DFT results

Task: estimate the LDA result for Li3N (P6/mmm) (+2.4% biaxial strain in the (0001) plane).
Answer: calculated minimum direct band gap 1.373 eV

Task: estimate the MACE-MPA-0 (machine-learned potential) result for rhombohedral WPt3 (R-3m).
Answer: V/N 15.7 Å^3/atom

Q: What does PBEsol give for tetragonal CoNi2Pd (P4/mmm) ((001) biaxial strain, ε = -2%)?
A: The net magnetization is 0.80 μ_B/atom.

Q: What does HSE06 give for monoclinic BaGd2Se3 (C2/m) ((100) biaxial strain, ε = +0.8%)?
A: The electronic density of states near the Fermi level (within about 0.4 eV) is 0.347 states/eV per atom, the largest atomic spin magnetic moment is 7.172 Bohr magnetons, the ΔE vs. the undeformed cell is 1.080 meV/atom and the mean in-plane stress σ∥ (positive = tensile) is 0.757 GPa.

Q: What does r2SCAN give for tetragonal MnFe11Pt4Pd2Ni2 (I4mm)?
A: The net magnetization is 2.04 μ_B/atom.

Task: estimate the PBEsol result for orthorhombic Ta4Al (Fmmm).
Answer: calculated band gap 0.00 eV

Q: What does PET-OMAD-S (machine-learned potential) give for θ-Al2Cu (I4/mcm)?
A: The second-order elastic constant C44 is 29.24 GPa, the isotropic Poisson ratio (VRH) is 0.344, the speed of sound (longitudinal, polycrystalline) is 5.744 km/s, the vt (polycrystal) is 2.802 km/s and the elastic Debye temperature θD is 384.7 K.
Experimentally, Al2Cu (I4/mcm) has a Poisson's ratio of 0.34 and a Debye temperature of 402 K (single crystal, from elastic constants, pulse-echo-overlap elastic constants at 4.2 K).

Task: estimate the PBEsol result for rhombohedral Cs3KF4 (R3m) (remark: doubtful).
Answer: harmonic average of the effective mass of holes over crystal directions 1.752 m₀

Task: estimate the GFN1-xTB (tight binding) result for NbS (I41md) (remark: doubtful: it relaxed to a cell whose proportions differ from the given one's by over 8%).
Answer: electronic density of states near the Fermi level (within about 0.2 eV) 1.937 states/eV per atom and avg. Fermi velocity vF 1.297 10⁵ m/s

Task: estimate the r2SCAN result for tetragonal Hf5Te4 (I4/m) ((001) biaxial strain, ε = +1%).
Answer: cell parameter a 10.81 Å, unit-cell edge length c 3.739 Å, density 10.66 g cm⁻³, average nearest-neighbour interatomic distance 2.925 Å, minimum distance from Te to its nearest neighbors 2.902 Å and maximum first-shell bond length around tellurium 3.111 Å

Q: What does PBEsol give for monoclinic Ba2AgB2O6 (C2/m)?
A: The electronic density of states near the Fermi level (within about 0.4 eV) is 0.114 states/eV per atom.

Task: estimate the GAM result for tetragonal Ba4Zr3O10 (I4/mmm) (external pressure of 4 GPa).
Answer: calculated minimum direct band gap 3.446 eV

Task: estimate the HSE06 result for K2LiAgPbO4 (Cm) (on the lattice of K2NaLiPbO4).
Answer: calculated band gap 1.58 eV

Q: What does PET-OMat-S (machine-learned potential) give for Y2PdMn3In4 (P-4m2)?
A: The min. optical phonon freq. at Γ (imag. as negative) is 31.21 cm-1.

Task: estimate the optPBE-vdW result for hexagonal Y3MnAl3Sn2 (P-62m).
Answer: V/N 22.0 Å^3/atom

Q: What does r2SCAN give for tetragonal W2CoPtNi2 (P4mm)?
A: The V/N is 13.2 Å^3/atom.

Task: estimate the PBEsol+D3 result for tetragonal SrAuTeF (P4/nmm) (remark: doubtful: the cell is unstable against strain in DFT).
Answer: second-order elastic constant C44 8.81 GPa, isotropic Poisson ratio (VRH) 0.398, speed of sound (longitudinal, polycrystalline) 3.156 km/s, vt (polycrystal) 1.300 km/s and elastic Debye temperature θD 158.8 K

Q: What does r2SCAN+rVV10 give for tetragonal LaBi2O4Cl (P4/mmm)?
A: The threshold energy for strong absorption (10 per micrometer) is 3.817 eV, the reflectance at 589 nm is 18.32 %, the refractive index at 589 nm is 2.495, the extinction coefficient κ (λ = 589 nm) is 0.050, the refractive index at 193 nm is 2.583 and the extinction coefficient κ (λ = 193 nm) is 1.721.

Task: estimate the r2SCAN result for monoclinic Fe9Al2Ga (C2/c) (remark: doubtful: it includes the strain energy of another functional's geometry).
Answer: ΔHf -0.11 eV atom⁻¹

Q: What does r2SCAN give for cubic Hf4IrRh3As4 (P-43m)?
A: The harmonic average of the effective mass of holes over crystal directions is 0.216 m₀, the isotropic shear modulus μ (Hill approximation) is 63.30 GPa, the E_Hill is 168.9 GPa, the second-order elastic constant C11 is 233.8 GPa and the second-order elastic constant C12 is 138.5 GPa.

Q: What does LDA give for tetragonal ZnSc2GeN4 (I-42m)?
A: The calculated minimum direct band gap is 2.827 eV.

Q: What does PBEsol give for MgCd3SSe3 (P3m1) (-3% biaxial strain in the (0001) plane)?
A: The average electron effective mass is 0.11 m₀.

Q: What does PBEsol give for tetragonal LuCu2Ni2In (P-4m2)?
A: The electronic density of states near the Fermi level (within about 0.4 eV) is 0.614 states/eV per atom.

Task: estimate the rSCAN result for cubic Rb3TaTe4 (I-43m).
Answer: calculated band gap 1.64 eV

Q: What does HSE06 give for cubic RhPtNiGa (F-43m) (under biaxial strain of +2.25% in the (110) plane, other dimensions fixed)?
A: The net magnetization is 0.41 μ_B/atom.

Q: What does r2SCAN give for orthorhombic Ag2PdSe2 (Cmc21) (remark: doubtful: the gap is so narrow that the bands may be crossed or inverted)?
A: The calculated band gap is 0.13 eV.

Q: What does HSE06+D3(BJ) give for monoclinic C2HgN2Se2 (P21/c)?
A: The average electron effective mass is 1.00 m₀.

Task: estimate the PBEsol+SOC result for cubic FeNiSn (F-43m).
Answer: net magnetization 1.11 μ_B/atom

Task: estimate the r2SCAN result for rhombohedral CoPd2PtTe6 (R-3) (external pressure of 2 GPa).
Answer: V/N 22.7 Å^3/atom

Task: estimate the r2SCAN result for PtCuSn6 (R-3).
Answer: electronic density of states near the Fermi level (within about 0.2 eV) 0.388 states/eV per atom

Task: estimate the r2SCAN result for monoclinic SnHg5Se5Te (P2/m) (external pressure of 3 GPa).
Answer: V/N 23.9 Å^3/atom

Task: estimate the HSE06 result for tetragonal TaNi6Cd (P4/mmm) ((001) biaxial strain, ε = -2%).
Answer: electronic density of states near the Fermi level (within about 0.2 eV) 0.257 states/eV per atom